Formula, Symmetry, measured, Method, Remark, Result
CuNd2KS4, Cmcm, -, r2SCANh, 4f levels left out, computed least direct gap 1.82 eV
LuOCl, R-3m, -, r2SCAN meta-GGA, -, magnetic moment 0.0 μB per atom
La4Mn3HfO12, P-1, -, DFT (PBE), -, magnetic moment 0.0 μB per atom
MnNaO2, C2/c, MnNaO2 (C2/m): volume = 10.70 Å³/atom (diffraction), r2SCANh, -, volume 10 Å³ per atom
Pt5GdB2, C2/m, -, r2SCAN meta-GGA, -, density 15.90 g/cm³; energy above competing phases 107 meV/atom; cohesive energy 6.21 eV/atom; states at Fermi level 0.33 per eV per atom
Ni5Sr, Cmcm, -, r2SCAN meta-GGA, -, formation energy 0.0 eV per atom
PdK2F4, P4/mmm, -, r2SCAN meta-GGA, -, formation energy -2.4 eV per atom
Pt2COCl4, P-1, -, r2SCAN+D4, -, volume 22 Å³ per atom
Eu3CaS4, Pm-3m, -, r2SCAN meta-GGA, -, largest atomic moment 6.78 μB; magnetisation 1.23 T; size of the spin polarisation at Fermi level 89 %; lead of parallel spins over the best other order 16 meV per magnetic atom
Zn3Mg3As4, P3m1, -, r2SCAN+rVV10, -, magnetic moment 0.0 μB per atom
rutile-type VF2, -, -, r2SCAN+U, -, computed least direct gap 2.60 eV
NaNbS2, P63/mmc, -, DFT (PBE), -, bulk modulus 77 GPa